{"formula": "niobium vanadium nitride NbVN2", "sg": "Imm2", "case": "+1.2% uniaxial strain along [001]", "xc": "DFT (r2SCAN)", "mean atomic volume [Å^3/atom]": 9.8}
{"formula": "Cd2 Hg2 S2 Se1 Te1", "sg": "Pm", "xc": "DFT-PBEsol", "bulk modulus [GPa]": 52}
{"formula": "rubidium calcium tantalum oxide RbCa2TaO5", "sg": "Immm", "xc": "vdW-DF3-opt2", "theoretical lowest direct bandgap [eV]": 3.287}
{"formula": "intermetallic TiCuZnAl", "sg": "Pmmm", "xc": "DFT-PBEsol", "E_form [eV atom⁻¹]": -0.26}
{"formula": "yttrium copper silicide YCu3Si2", "sg": "Cmmm", "xc": "PET-MAD-S 1.6 (machine-learned potential)", "E_form [eV atom⁻¹]": -0.43}
{"formula": "Pb4 S3 Te1", "sg": "C2/m", "xc": "DFT (r2SCAN)", "E_form [eV atom⁻¹]": -0.62}
{"formula": "B1 cadmium oxide", "case": "-0.8% biaxial strain in the (001) plane", "xc": "DFT (r2SCAN)", "mean atomic volume [Å^3/atom]": 12.9, "expt.": "unstrained CdO (Fm-3m): volume 12.94 Å³/atom (diffraction)"}
{"formula": "In2AlBP4", "sg": "Amm2", "xc": "hybrid DFT (HSE06)", "min. optical phonon freq. at Γ (imag. as negative) [1/cm]": 60.75}
{"formula": "Ba3SrO4", "sg": "Cmmm", "xc": "DFT (r2SCAN)", "mean atomic volume [Å^3/atom]": 20.3}
{"formula": "lanthanum iron aluminum oxide La2FeAlO6", "sg": "I4/m", "case": "+1.5% biaxial strain in the (001) plane", "xc": "r2SCAN+rVV10", "remark": "not the ground state", "highest spin moment of any atom [μB]": 4.022, "E_strain [meV/atom]": 5.145, "mean in-plane normal stress in the tension-positive convention [GPa]": 4.673}
{"formula": "γ-tellurium dioxide", "case": "-2.4% uniaxial strain along [100]", "xc": "AM05", "theoretical band gap [eV]": 2.91, "expt.": "unstrained TeO2 (P41212): band gap 3.58 eV (powder, 295 K, diffuse reflectance)"}
{"formula": "CsN3", "sg": "P4/mmm", "xc": "HSE06@PBE", "theoretical band gap [eV]": 4.90}
{"formula": "intermetallic Al2Ir", "sg": "C2/m", "xc": "DFT (r2SCAN)", "dimensionless electron–phonon coupling λ_el-ph": 0.582, "mean free path of electrons at room temperature [nm]": 5.713}
{"formula": "Ag1 Au1 Pd2 Si4 Sr2", "sg": "C222", "xc": "DFT (LDA)", "density of electronic states g(E) within roughly 0.2 eV on either side of the Fermi level [states/eV per atom]": 0.416}
{"formula": "intermetallic Pd4Zn2CdSn", "sg": "P4/mmm", "xc": "DFT (r2SCAN)", "density of electronic states g(E) within roughly 0.2 eV on either side of the Fermi level [states/eV per atom]": 0.363}
{"formula": "indium aluminum telluride InAl2Te3", "sg": "C2/m", "xc": "HSE06+D3(BJ)", "E_form [eV atom⁻¹]": -0.38}